Computed values

Q: What does DFT-PBEsol give for a neutral missing Ru atom (VRu) in Ru2NiB2 (space group P4/mbm) (40-site supercell)?
A: The average DOS within approximately ±0.4 eV of the Fermi level is 0.625 states/eV per atom.

Task: estimate the DFT-PBEsol result for an As atom occupying a Te lattice site (AsTe) (5-fold site) in CsRbTe3 (space group Cc) (sublattice concentration 1/18).
Answer: energy of substitution 0.79 eV

Task: estimate the HISS result for Ag2UF8 (space group I4/mmm).
Answer: theoretical Eg 3.63 eV

Task: estimate the DFT-PBEsol result for a neutral Y-on-In antisite in LaY2In6 (space group P6/mmm) (27-atom cell, from the pure elements).
Answer: defect formation energy 0.65 eV

Task: estimate the MS0 result for Pb5Sn2Se7 (space group C2/m).
Answer: theoretical Eg 0.00 eV

Q: What does SevenNet-l3i5+D3(BJ) (machine-learned potential) give for Rb2PdSe2 (space group Immm)?
A: The incompressibility is 30 GPa.

Q: What does MACE-MPA-0 (machine-learned potential) give for a neutral Ni vacancy in NiCu3 (space group I4/mmm) (32-atom cell, Cu-rich)?
A: The defect formation energy is 0.99 eV.

Task: estimate the hybrid DFT (HSE06) result for MgZn5STe3Se2 (space group Pm).
Answer: mixing enthalpy with respect to Pm MgZn5SSe5 and Pm MgZn5STe5 19.67 meV/atom

Task: estimate the DFT (r2SCAN) result for a Ge atom occupying a Si lattice site (GeSi) in Y2RuFeSi2 (space group P-4m2) (sublattice concentration 1/8).
Answer: cell length a 4.136 angstrom, length of lattice vector c 6.488 angstrom, avg. dopant–NN distance (4 neighbors) 2.471 angstrom and volumetric strain based on volume per atom 0.455 %

Q: What does DFT (r2SCAN) give for a Si atom occupying a P lattice site (SiP) in GaB4P4Sb (space group I-4) (sublattice concentration 1/16)?
A: The energy of substitution is 1.65 eV.

Task: estimate the DFT (LDA) result for an Au atom occupying a Mg lattice site (AuMg) in MgMoN2 (space group P63/mmc) (sublattice concentration 1/8) (remark: doubtful: it includes the strain energy of another functional's geometry).
Answer: energy of substitution 7.05 eV

Task: estimate the DFT-PBEsol result for a Ru3Co2Ni2(010) slab (space group Cm) (t_film = 6.4 Å).
Answer: average DOS within approximately ±0.2 eV of the Fermi level 1.562 states/eV per atom, spin polarization near the Fermi level -11.69 % and maximum local spin moment 1.619 μ_B

Task: estimate the HSE06+D3 result for a sheet of Te2O3F2 (space group P-1) (2 ML).
Answer: IP 8.12 eV

Task: estimate the DFT-PBEsol result for a Ba5Ga(110) slab (space group P4/mmm) (t_film = 5.8 Å).
Answer: surface energy 0.38 J/m²

Q: What does HISS give for Sc2In2GaN5 (space group C2/m)?
A: The theoretical Eg is 3.23 eV.

Q: What does r2SCAN+D3(BJ) give for Ga3AlSe2S2 (space group Cm)?
A: The reciprocal of the direction-averaged inverse hole effective mass is 0.426 m_0.

Q: What does DFT (r2SCAN) give for a (100) film of PdAu4In (with a thickness of about 9 Å, orientation given in the ordered crystal's own axes)?
A: The WF is 5.00 eV.

Q: What does MACE-MPA-0 (machine-learned potential) give for a CoPt2(10-10) slab (space group P-62m) (t_film = 18.9 Å)?
A: The surface energy is 1.88 J/m².

Task: estimate the DFT (r2SCAN) result for a GaAl3N2P2(010) slab (space group Cm) (t_film = 6.9 Å).
Answer: IP 5.46 eV

Q: What does PBEsol+D3(BJ) give for K2SiP2 (space group Ibam)?
A: The V/N is 25.1 Å³ per atom.

In the lab, undoped V2O5 (Pmmn) shows an optical gap of 2.31 eV (powder, diffuse reflectance).
Task: estimate the DFT (LDA) result for a Ge atom occupying an O lattice site (Ge_O) (site 5 of 5) in beta-vanadium(V) oxide (sublattice concentration 1/20) (remark: doubtful: the moment doesn't fit the electron count, so bands are partly filled on this k-mesh).
Answer: theoretical largest energy gap near the Fermi level 0.668 eV and theoretical energy gap between occupied and unoccupied states 0.000 eV

Task: estimate the hybrid DFT (HSE06) result for a Pb atom occupying an Al lattice site (PbAl) in InAlB4N6 (space group P3m1) (sublattice concentration 1/4) (remark: doubtful: it includes the strain energy of another functional's geometry).
Answer: energy of substitution 10.18 eV

Q: What does PET-OMat-S (machine-learned potential) give for a neutral missing Cu atom (VCu) (site 3 of 4) in PdAgCu4Sn2 (space group Pm) (relative to the pure elements, supercell of 32 atoms)?
A: The defect formation energy is 0.25 eV.

Q: What does DFT-PBEsol give for an Ag8Al3(001) slab (space group C2/m) (t_film = 10.1 Å)?
A: The WF is 4.28 eV.

Q: What does DFT-PBEsol give for PbSi2 (space group P3m1)?
A: The average DOS within approximately ±0.4 eV of the Fermi level is 0.160 states/eV per atom.

Q: What does DFT (LDA) give for neutral Ta on the Al site (TaAl) (site 1 of 2) in Al2TaNbO8 (space group C2) (24-site supercell) (remark: doubtful: the moment doesn't fit the electron count, so bands are partly filled on this k-mesh)?
A: The theoretical largest energy gap near the Fermi level is 2.696 eV and the theoretical energy gap between occupied and unoccupied states is 0.000 eV.

Task: estimate the r2SCAN+SOC result for Ag substituting for Bi in Zr6BiSb (space group Pm-3) (1 in 4).
Answer: energy of substitution 0.83 eV

Q: What does OFR2 give for a neutral B interstitial defect (B_i) in Y2Ir4GeSi3 (space group P-4m2) (30-site supercell)?
A: The average DOS within approximately ±0.4 eV of the Fermi level is 0.392 states/eV per atom.

Q: What does r2SCAN+D3(BJ) give for Sn2Pt2S5Se3 (space group P3m1)?
A: The theoretical largest energy gap near the Fermi level is 0.480 eV and the theoretical energy gap between occupied and unoccupied states is 0.480 eV.

Task: estimate the LMBJ result for K2H6PbO6 (space group R-3).
Answer: theoretical largest energy gap near the Fermi level 4.100 eV and theoretical energy gap between occupied and unoccupied states 4.100 eV

Q: What does DFT (r2SCAN) give for Fe3Co2Ni3 (space group P4mm)?
A: The average DOS within approximately ±0.2 eV of the Fermi level is 0.658 states/eV per atom, the spin polarization near the Fermi level is -57.33 %, the second-order elastic constant C11 is 388.2 GPa, the second-order elastic constant C12 is 71.28 GPa, the second-order elastic constant C13 is 146.2 GPa and the second-order elastic constant C33 is 302.1 GPa.

Q: What does PBEsol0 give for neutral interstitial O (O_i) in SrH4O2I2 (space group C2/m) (27-site supercell)?
A: The theoretical largest energy gap near the Fermi level is 4.905 eV and the theoretical energy gap between occupied and unoccupied states is 4.905 eV.